Experiment gives MgZnO2 (alloy, P63mc) a band gap of 4.5 eV (film). The (10-10) surface of MgZnO2 (R-3m) (4.3 Å film) was studied in HSE06+D3(BJ), where its calculated direct gap Eg,dir equals 2.112 eV.

Experimentally, bulk GeO2 (rutile, P42/mnm) has a band gap of 4.6 eV (single crystal, spectroscopic ellipsometry). Within DFT-PBE, the (100) surface of rutile GeO2 (P42/mnm) (11.1 Å film) is found to have a calculated direct gap Eg,dir of 1.895 eV.

In experiments on bulk PbS0.5Se0.5 (alloy, Fm-3m), the band gap is 0.33 eV (300 K). Within DFT-PBE, a Pb2SSe(10-10) slab (R-3m) (4.9 Å film) is found to have a calculated direct gap Eg,dir of 1.185 eV.

Within PBE0@PBE, a Sr3P4(0 1 0) slab (Fdd2) (12.9 Å film) is found to have a calculated direct gap Eg,dir of 2.231 eV.

In experiments on BN (hexagonal (layered), P63/mmc), the smallest direct gap is 6.42 eV (film, 300 K, photocurrent excitation spectroscopy). r-BN (R3m) was studied in rSCAN, where its calculated direct gap Eg,dir equals 5.282 eV.

a PbSnTe2(11-20) slab (R-3m) (9.0 Å film) was studied in DFT-HSE06, where its calculated direct gap Eg,dir equals 1.089 eV.

a Ga2AlAs3(11-20) slab (P3m1) (10.2 Å film) was studied in SCAN, where its calculated direct gap Eg,dir equals 1.342 eV.

The (11-20) surface of Al4PAs2Sb (P3m1) (10.2 Å film) was studied in PBE0@PBE, where its calculated direct gap Eg,dir equals 2.522 eV.

a CdHgZnTe3(0 1 0) slab (Imm2) (6.7 Å film) was studied in DFT-PBEsol, where its calculated direct gap Eg,dir equals 1.188 eV.

A (0001) slab of AgCu3O2 (about 12 Å thick (on the ordered crystal's own axes), with S for the outermost O) was studied in HSEsol, where its calculated direct gap Eg,dir equals 2.217 eV.

As measured, ZrO2 (tetragonal, P42/nmc) has a smallest direct gap of 5.87 eV (film, nanostructure, 5 nm layers in Al2O3 nanolaminate, Al2O3 absorption subtracted, optical transmission and reflection). A (1 0 0) slab of zirconia (ZrO2) (P4_2/nmc) (3.6 Å film) was studied in HSE06@PBE, where its calculated direct gap Eg,dir equals 5.548 eV.

a NaCaLaI6(11-20) slab (P312) (15.9 Å film) was studied in DFT-PBE, where its calculated direct gap Eg,dir equals 2.525 eV.

A 2D form of ZrSn2S6 (C2/m) (1 layer) was studied in PBE+D3(BJ), where its calculated direct gap Eg,dir equals 1.399 eV.

Within DFT-PBEsol, a (100) slab of titanium dioxide (TiO2) (about 9 Å thick) is found to have a calculated direct gap Eg,dir of 2.410 eV.

Experimentally, bulk AlAs (F-43m) has a smallest direct gap of 3.01 eV (300 K). a B3 aluminum arsenide(1 1 0) slab (16.1 Å film) was studied in HSE06@PBE, where its calculated direct gap Eg,dir equals 2.244 eV.

In experiments on bulk AlP (zincblende, F-43m), the smallest direct gap is 3.62 eV (298 K). Within DFT-HSE06, the (110) surface of zinc-blende AlP (F-43m) (11.7 Å film) is found to have a calculated direct gap Eg,dir of 2.467 eV.

When bulk ZnTe (F-43m) is measured, the band gap is 2.3 eV (bulk). A (10-10) slab of zinc telluride (ZnTe) (P6_422) (13.5 Å film) was studied in PBE+D3(BJ), where its calculated direct gap Eg,dir equals 0.855 eV.

In the lab, In2Ge2O7 (C2/m) shows a band gap of 4.43 eV. thortveitite-type indium germanate was studied in GLLB-SC, where its calculated direct gap Eg,dir equals 4.016 eV.

Experimentally, bulk GaAs (F-43m) has a band gap of 1.35 eV (direct). The (110) surface of zinc-blende GaAs (F-43m) (10.2 Å film) was studied in DFT (LDA), where its calculated direct gap Eg,dir equals 0.773 eV.

Experiment gives Al0.5In0.5N (alloy, wurtzite, P63mc) an optical gap of 2.56 eV (film, sputtered on sapphire, degenerate n-type 10^20-10^21 cm-3, Burstein-Moss shifted). Within PBE0@PBE, the (11-20) surface of InAlN2 (P3m1) (6.6 Å film) is found to have a calculated direct gap Eg,dir of 2.907 eV.

Within PBE+D3(BJ), a sheet of Bi2InSb3Te9 (Cm) (2 layers) is found to have a calculated direct gap Eg,dir of 0.459 eV.

Within PBE+D3(BJ), a GaAl4P5(1 0 0) slab (Imm2) (7.8 Å film) is found to have a calculated direct gap Eg,dir of 1.505 eV.

When bulk GaP0.2As0.8 (alloy, F-43m) is measured, the band gap is 1.65 eV (300 K, direct, electroreflectance). a Ga5PAs4(11-20) slab (R3m) (6.0 Å film) was studied in DFT (LDA), where its calculated direct gap Eg,dir equals 0.590 eV.

an Al5GaN6(10-10) slab (P31m) (9.4 Å film) was studied in DFT-HSE06, where its calculated direct gap Eg,dir equals 4.097 eV.